## InGaAsSb (Pmm2, #25)
RPBE results
bulk elastic modulus: 42 GPa

## LiFePO4 (lithium iron phosphate) (R-3, #148)
PET-OMat-S (machine-learned potential) results
remark: not the ground state
bulk elastic modulus: 77 GPa
experimental value: LiFePO4 (olivine, Pnma): bulk modulus = 99 GPa (powder, 300 K, equation of state from X-ray diffraction)

## In4GaAlP6 (Cm, #8)
PET-MAD-S 1.6 (machine-learned potential) results
bulk elastic modulus: 69 GPa

## Sc4InN5 (R-3m)
MACE-MPA-0 (machine-learned potential) results
bulk elastic modulus: 183 GPa

## VB2 (vanadium diboride) (P6_3/mmc, #194)
r2SCAN+rVV10 results
bulk elastic modulus: 277 GPa
experimental value: VB2 (P6/mmm): bulk modulus = 262 GPa (high-pressure X-ray diffraction)

## In3PAsN (Pm, #6)
MACE-MPA-0 (machine-learned potential) results
bulk elastic modulus: 72 GPa

## L12 NbIr3, under 7.5 GPa
optB88-vdW results
bulk elastic modulus: 351 GPa

## YLaTa2O8 (C2, #5)
MACE-MPA-0 (machine-learned potential) results
bulk elastic modulus: 138 GPa